Computed values

## Ca₂MgNi₂ (space group #71), (100)-oriented surface, 10.3 Å thick
HSE06 results
work function φ: 3.0 eV

## Ag2ClF2 (space group Fddd), (001) surface, 4.7 Å film
optB88-vdW results
work function φ: 7.0 eV

## La₂Pd₂RhSn₃Y, (010) slab, ~13 Å thick ({10-10} of the parent hexagonal lattice), outermost La replaced by Lu
SOGGA results
work function φ: 3.5 eV

## InO₄W (space group #65), (010)-oriented surface, 7.0 Å thick
HSE06 results
work function φ: 4.5 eV

## NbPt2Pd6 (space group C2/m), (001) surface, 5.9 Å film
HISS results
work function φ: 5.2 eV

## In₄LaRu, (001) slab, ~15 Å thick, indexed on the ordered crystal's axes
PBEsol results
work function φ: 3.4 eV

## GaPd₂Y (space group #62), (110)-oriented surface, 7.6 Å thick
HISS results
work function φ: 3.9 eV

## Co₂Ir₂Ru (space group #166), (101̄1)-oriented surface, 9.1 Å thick
r2SCAN results
work function φ: 4.9 eV

## MoTa₂Ti₆ (space group #147), (0001)-oriented surface, 11.2 Å thick
HISS results
work function φ: 3.4 eV

## RuSn₂ (space group #140), (100)-oriented surface, 15.9 Å thick
HSE06 results
work function φ: 4.3 eV

## AgPd₈Zn₂ (space group #12), (100)-oriented surface, 6.5 Å thick
optPBE-vdW results
work function φ: 4.9 eV

## Fe2Co3Ge (space group P-3m1), (10-10) surface, 10.3 Å film
HSE06 results
work function φ: 4.3 eV

## Au₅Ni, (100) slab, approximately 13 Å in thickness, {100}-oriented in the parent tetragonal frame, silver in place of the outermost gold
r2SCAN results
work function φ: 4.3 eV

## Al₃CrGe₂La₃ (space group #189), (101̄0)-oriented surface, 6.2 Å thick
PBEsol results
work function φ: 3.0 eV

## hcp Co (space group P63/mmc), (0001) surface, 13.9 Å film
HSE06 results
remark: doubtful: the cells may be in different spin or electronic states, so their differences needn't come from the stated change
work function φ: 4.7 eV
observed: work function 5.1 eV (hcp, (0001) face, 300 K, photoemission)

## InIrMgZr (space group #216), (110)-oriented surface, 4.6 Å thick
LDA results
work function φ: 3.6 eV

## Ti4Ag3 (space group I4/mmm), (110) surface, 8.1 Å film
r2SCAN results
work function φ: 3.9 eV

## BiNiTe (space group #156), (112̄0)-oriented surface, 4.0 Å thick
HSE06 results
remark: doubtful
work function φ: 4.7 eV

## Ir₄MgSc₅ (space group #123), (110)-oriented surface, 6.6 Å thick
TM results
work function φ: 3.9 eV

## AuBaMg, (101) slab, ≈12-Å-thick layer with the outermost Au substituted by Ge, indices in the ordered crystal's lattice basis
HSE06 results
work function φ: 3.5 eV

## AlFe₆Si₅ (space group #71), (001)-oriented surface, 5.8 Å thick
PBEsol results
work function φ: 5.0 eV

## Al₆FeSi₂ (space group #189), (101̄0)-oriented surface, 17.3 Å thick
r2SCAN results
work function φ: 3.9 eV

## Mg₂RhSr (space group #160), (112̄0)-oriented surface, 11.5 Å thick
HISS results
work function φ: 3.1 eV

## In₃Ru, (100) slab, ~10 Å thick, outermost In replaced by Tl
r2SCAN results
remark: doubtful
work function φ: 4.0 eV